First-principles data

Measurements on unstrained AlB2 (hexagonal AlB2-type, P6/mmm) find a highest zone-centre phonon of 980 cm⁻¹ (Raman scattering). At the MACE-MPA-0 (machine-learned potential) level, AlB₂ (P6/mmm) (on the lattice of MgB2) (remark: without LO-TO splitting) shows a highest Γ-point phonon frequency of 622 cm⁻¹. At the PBEsol level, ZrAgP₂ (P4/nmm) (remark: without LO-TO splitting) shows a highest Γ-point phonon frequency of 345 cm⁻¹. At the PET-MAD-S 1.6+D3(BJ) (machine-learned potential) level, C₃₀H₃₂N₂O₂ (P1̄) (at 2 GPa) (remark: without LO-TO splitting) shows a highest Γ-point phonon frequency of 3198 cm⁻¹. At the PBEsol level, Cu₇W (Fm3̄m) (remark: without LO-TO splitting) shows a highest Γ-point phonon frequency of 257 cm⁻¹.